Computed values

Ag3HfInO5 (space group #13) by r²SCAN → net magnetic moment 0.00 μB per atom
B2GaPt2 (space group #59) by r²SCAN → formation energy -0.10 eV per atom
F4NiPd (space group #31) by r²SCAN+U → formation energy -1.85 eV per atom
CuRh4 (space group #166) by r²SCAN → density 11.80 g/cm³, energy above competing phases 26 meV/atom, cohesive energy 5.11 eV/atom, states at Fermi level 1.04 per eV per atom
strontium disilicide (space group #186) by HSE06 → calculated least direct gap 0.91 eV [experiment: SrSi2 (P4132): smallest direct gap = 0.04 eV (polycrystal, interband onset in infrared optical conductivity)]
Ga3Te2 (space group #164) by r²SCAN+rVV10 → volume 28.6 Å³ per atom
Cu3Li2O4 (space group #12) by r²SCAN+U → density 5.22 g/cm³, energy above competing phases 14 meV/atom
Mn3O4Sr (space group #215) by r²SCAN+U → calculated band gap 1.35 eV
Co5Fe3Ge3Ni (space group #156) by r²SCAN → formation energy -0.17 eV per atom
Ba3P4W (space group #114) by the learned potential PET-MAD, at its own relaxed structure and not DFT's → volume in a learned potential, at its own relaxed structure 30.16 Å³ per atom, formation energy in a learned potential, at its own relaxed structures -1.014 eV per atom, energy above rivals in a learned potential, at its own relaxed structures 79 meV per atom
GeNiO6W (space group #14) by r²SCAN+U → formation energy -1.84 eV per atom
Hf2O6Ti (space group #2), no spin by r²SCAN → density 8.55 g/cm³, cohesive energy 7.46 eV/atom
Ca2Gd2O5 (space group C2/m) by r²SCAN → volume 14.6 Å³ per atom
Na2MgPb (space group P4/nmm), (201) surface by r²SCAN → surface energy 0.40 J/m²
NiSi2S5 (space group Pnma) by r²SCAN+rVV10 → net magnetic moment 0.00 μB per atom
Be2N2Zn (space group #160) by r²SCAN → density 4.53 g/cm³, cohesive energy 4.50 eV/atom